Calculated properties

- Bi₂Sb₂Se₃Te₃ (P2/m, no. 10): r2SCAN+D3(BJ) volume 31 Å³/atom
- InBPSb (P3m1): BEEF-vdW volume 23 Å³/atom
- tetragonal cesium strontium chloride: PBEsol+D4+SOC volume 34 Å³/atom
- ScNiLiAl (Imm2, no. 44): PET-OMat-S (machine-learned potential) volume 15 Å³/atom
- Y₂Ni₂Ga (Immm, no. 71): r²SCAN volume 18 Å³/atom
- KAu₃Sn₃ (Pmmn, no. 59): LDA volume 23 Å³/atom [measured: volume 23.64 Å³/atom (293 K, diffraction)]
- Nb₄Se₃S₃ (Pm, no. 6): BEEF-vdW volume 20 Å³/atom
- Zn₆Sb₃AsO₁₂ (Pc, no. 7): SevenNet-0+D3(BJ) (machine-learned potential) volume 16 Å³/atom
- Sr₅V₄O₁₅ (P3̄m1, no. 164): r²SCAN volume 12 Å³/atom
- La₂OSe₂ (Cmc2₁, no. 36): PBEsol volume 24 Å³/atom
- RbScF₂Cl₂ (P4/mmm, no. 123): HSE03 volume 24 Å³/atom
- HfCr₃C₂N₂ (P1̄, no. 2): PBEsol (remark: doubtful: it relaxed to a cell whose proportions differ from the given one's by over 8%) volume 9 Å³/atom
- Hf2TiVTe8 (C2/m): rev-vdW-DF2 volume 28 Å³/atom
- Cd₃Zn₃S₂Te₃Se (Pm, no. 6): PET-OMAD-S (machine-learned potential) volume 27 Å³/atom
- Rb₂MgFeH₆ (P3̄m1, no. 164): HSE06 volume 15 Å³/atom
- Ga₃AlP₂As₂ (Fmm2, no. 42): vdW-DF2 volume 24 Å³/atom
- Ag8Al3 (C2/m): EAM (force field) volume 17 Å³/atom
- Ta₂NbSiC₄ (P3m1, no. 156): PBEsol volume 13 Å³/atom
- LaPtSbO₆ (P312, no. 149): r²SCAN volume 14 Å³/atom
- epsilon-Ti2N (P42/mnm): r²SCAN volume 12 Å³/atom [measured: volume 12.37 Å³/atom (diffraction)]
- Zr5Te4 (I4/m): PBEsol volume 24 Å³/atom [measured: volume 24.74 Å³/atom (293 K, diffraction)]
- Rb2SbF5 (Cmcm): SevenNet-l3i5 (machine-learned potential) volume 20 Å³/atom
- HfZr₃Sn₂S₄Se₈ (Cm, no. 8): rev-vdW-DF2 volume 24 Å³/atom
- SrCa₃Hf₄Sb₈ (R3̄m, no. 166): r²SCAN volume 29 Å³/atom